Simulation summary

KIrSe2 (P-3m1); HSE06; theoretical band gap: 2.01 eV
BaIn2O2 (I4_1/amd); PBEsol; theoretical band gap: 0.00 eV
In4N3As (P3m1); PET-OMat-S (machine-learned potential); cell volume per atom: 18.9 Å³/atom
Hf2V3Pt (R-3m), -1.5% [0001] uniaxial strain; PBEsol; minimum optical phonon frequency ω_min at the Γ point (imaginary modes negative): 116.8 1/cm
LiZnAs (lithium zinc arsenide) (P6_3mc); MS-B86bl; CBM effective mass: 0.06 m0
AuRhO2 (P6_3/mmc); HSE12s; CBM effective mass: 0.60 m0
Ca3Ga3Ge2SbO14 (P321); SG4; CBM effective mass: 0.39 m0
HfRu2B2 (I4/mmm); MACE-MPA-0 (machine-learned potential); c44: 74.33 GPa; ν (Hill average): 0.366; polycrystalline longitudinal elastic wave velocity vl: 5.334 km s⁻¹; polycrystalline shear wave velocity: 2.449 km s⁻¹; Debye temperature ΘD from the average sound velocity: 359.1 K
In4AlSb5 (Imm2); r2SCAN; D_calc: 5.356 g/cm³; mean nearest-neighbour distance: 2.771 Å; cell parameter a: 4.582 Å; b-axis lattice constant: 22.90 Å; lattice parameter c: 6.471 Å; mean bond length between the Sb site and its 4 nearest neighbours: 2.805 Å
LuCoSi (P4/nmm); SevenNet-0 (machine-learned potential) (remark: without LO-TO splitting); highest phonon wavenumber at q = 0 (without LO–TO splitting): 354 1/cm
Sc2CuAuC (P4/mmm), at 4 gigapascals; r2SCAN; cell parameter a: 4.482 Å; lattice parameter c: 3.788 Å; D_calc: 7.907 g/cm³; mean nearest-neighbour distance: 2.241 Å; mean bond length between the Cu site and its 2 nearest neighbours: 1.894 Å
YVO4 (I41/amd), +3% shear strain between [001] and [100]; HISS+SOC; theoretical band gap: 5.38 eV [experiment: unstrained YVO4 (zircon, I41/amd): band gap 3.8 eV (single crystal, optical absorption and reflectance)]
LaTiAu2Zn (I-4m2); r2SCAN; cell volume per atom: 21.2 Å³/atom
Ti2RuSi2 (Immm); HSE06; Debye temperature ΘD from the average sound velocity: 570.0 K
LaYC4 (Cmmm); HISS+SOC; DOS near EF (about ±0.4 eV): 0.249 states/eV per atom; mixing enthalpy with respect to I4/mmm YC2 and I4/mmm LaC2: 51.28 meV atom⁻¹
Sr2HfSe4 (I4/mmm), on the lattice of Ba2HfSe4; HSE06; theoretical smallest valence-to-conduction band gap at the same k-point: 1.435 eV